Computed values

| crystal | space group | case | functional | volume [A^3/atom] | experiment |
|---|---|---|---|---|---|
| LiAl3 | P63/mmc | - | r2SCAN | 16.0 | - |
| Sc3CoC4 | Immm | +3% isotropic strain within the (001) plane | PET-MAD-S 1.6 (machine-learned potential) | 11.5 | unstrained Sc3CoC4 (Immm): volume = 11.11 Å³/atom (293 K, diffraction) |
| SbGaN2 | P-4m2 | - | WC | 14.6 | - |
| SnMoO5 | P2_1/m | -0.8% isotropic strain within the (001) plane | rev-vdW-DF2 | 12.6 | - |
| caesium peroxide | Immm | -1% isotropic strain within the (100) plane | vdW-DF-C09 | 23.9 | unstrained CsO (Immm): volume = 26.11 Å³/atom (diffraction) |
| CrS2O6 | P2_1/c | - | PBE+U | 14.7 | - |
| Ge2Si3 | R-3m | - | r2SCAN | 21.1 | - |
| Cs2InSbBr6 | Fm-3m | -3% isotropic strain within the (111) plane | PBEsol | 37.7 | - |
| CsLuC2O6 | C2/c | at p = 5 GPa | MS2 | 12.9 | - |
| MgSnZn2O4 | P-42m | - | SevenNet-0 (machine-learned potential) | 14.1 | - |
| Pb2ZrSnO6 | I4mm | +1% isotropic strain within the (001) plane | PBE | 14.7 | - |
| WMoO6 | Fm-3m | -2.4% isotropic strain within the (001) plane | PET-OMAD-S (machine-learned potential) | 13.1 | - |